| crystal | symmetry | case | functional | result | experiment |
|---|---|---|---|---|---|
| Be2ZnSe3 | #9 | (010) surface | r2SCAN | IP 6.08 eV | - |
| SnGeSe2 | #26 | temperature: 600, bands: hse06, doping: 19 | Boltzmann transport at a constant relaxation time (r2SCAN's bands fitted to HSE06's, with spin-orbit coupling) | S (n_e = 10¹⁹ cm⁻³, T = 600 K, constant τ) -370 uV/K; electron conductivity effective mass at 600 K and a carrier concentration of 10¹⁹ cm⁻³ 0.39 m0; electron Fermi-surface complexity factor (carrier density 10¹⁹ cm⁻³, T = 600 K) 3.5; n-type PF_max (600 K, τ = 10 fs) 39.6 μW/(cm K²); maximum n-type power factor along the best axis at 600 K (τ = 10 fs) 71.7 μW/(cm K²); ratio of the maximum n-type power factor along the best axis to the worst-axis power factor at the same carrier concentration and 600 K 2.8 | - |
| Na2Se2O7 | P-1 | - | r2SCAN | bulk modulus B 30 GPa | - |
| Hg4Se3S | #31 | - | Meep, on r2SCAN+rVV10 | wire-grid polarizer extinction ratio at 248 nm 17.3 dB; transmission of the wire grid at 248 nm 45 % | - |
| CuKSe2 | #113 | ISPIN = 1 | rev-vdW-DF2 | crystal density 3.81 g cm⁻³ | - |
| CaSr2As2 | #72 | - | r2SCAN+rVV10 | maximum directional lattice thermal conductivity at 300 K from the Boltzmann transport equation with r2SCAN 1.81 W/m-K | - |
| HgMgSe2 | #31 | - | r2SCAN, of the electrons alone, at long wavelengths | birefringence Δn 0.128; refractive index 2.593 | - |
| alpha-cadmium diphosphide | - | - | evGW0 from r2SCAN | evGW0 direct band gap 2.58 eV | CdP2 (P43212): band gap 2.06 eV (single crystal, 300 K) |
| PdZr3C | #63 | (130) surface | r2SCAN | surface energy 1.79 J m-2 | - |
| β-gallium oxide hydroxide | #31 | - | strained cells' levels (r2SCAN, without spin-orbit coupling) | deformation potential constant for holes 2.6 eV | - |
| ilmenite-type MnZnO3 | - | - | r2SCAN | volume 9.7 Å³/atom | - |
| Nd2Si2O7 | C2/m | - | r2SCAN | shear elastic modulus 40 GPa; Young's modulus (Y) 109 GPa | Nd2Si2O7 (type A, P41): Young's modulus 153 GPa (ceramic, 300 K, nanoindentation) |
| Zr2Fe3Al | P63/mmc | - | r2SCAN | crystal density 6.83 g cm⁻³; E_hull (compound itself excluded from the hull) -8 meV per atom; crystal binding energy relative to isolated atoms 5.14 eV atom⁻¹; Fermi-level density of states 0.57 per eV per atom | - |
| Ta5W | C2/m | - | r2SCAN | formation enthalpy -0.04 eV atom⁻¹ | - |
| Ca2Ga2O5 | Ima2 | - | r2SCAN | shear elastic modulus 69 GPa; Young's modulus (Y) 178 GPa | - |
| CoSc2 | #140 | - | r2SCAN+rVV10 | net magnetization 0.00 μ_B/atom | - |